| formula | symmetry | system | observed | method | computed band gap [eV] |
|---|---|---|---|---|---|
| Pb6Mg4Se4TeS5 | Pm | - | - | HSE06 | 0.9 |
| Fr2As3 | Fmmm | - | - | HSE06 | 0.9 |
| BaZn2O3 | Immm | - | - | BLYP | 1.7 |
| Ba2SrUO6 | Fm-3m | - | - | HSE06 | 4.3 |
| In8Al | I4/mmm | - | - | r²SCAN | 0.0 |
| W2MoSe6 | P-6m2 | - | - | sX-LDA | 1.3 |
| Cu2CdSiSSe3 | Cm | - | - | HSE06 | 1.7 |
| Ta8Ge | I4/mmm | on the lattice of Ta8In | - | GGA-PBEsol | 0.0 |
| HfSn3S6Te2 | P3m1 | - | - | r²SCAN-L | 0.0 |
| Be2Hg6S5Se3 | P3m1 | - | - | HSE06 | 0.4 |
| FeCr2S4 | Fd-3m | +1% uniaxial strain along [001] | - | r²SCAN | 0.0 |
| ScSF | P4/nmm | - | - | HSE06 | 1.6 |
| Fe3AlGe2 | P6/mmm | spins ferromagnetic | - | PBEsol+SOC | 0.0 |
| MgTe | F-43m | +1% biaxial strain in the (110) plane | unstrained MgTe (F-43m): band gap 3.67 eV (2 K) | GW (G0W0 from PBE) | 3.6 |
| LuCrB4 | Cmmm | - | - | r²SCAN | 0.0 |
| FeB | Pnma | spins up-down-up-down | FeB (Pnma): band gap 0 eV (a metal, no gap) | PBEsol+SOC | 0.0 |
| 8H-SiC | - | - | band gap 2.86 eV (8H, indirect, exciton gap) | GFN1-xTB (tight binding) | 2.2 |
| VNiGe | P-62m | - | - | BEEF-vdW | 0.0 |
| Y2NiZnO6 | R-3 | - | - | LAK | 1.8 |
| BaMoF6 | R-3 | - | - | r²SCAN | 0.0 |
| Ca2ZrO4 | I4/mmm | - | - | HSE06 | 4.6 |
| Au6Cd | R-3 | on the lattice of Au6Ga | - | r²SCAN | 0.0 |
| Ca2LiZn3Al4 | P-4m2 | - | - | GGA-PBEsol | 0.0 |
| CH7Ga3O | P-1 | - | - | MS-B86bl | 3.0 |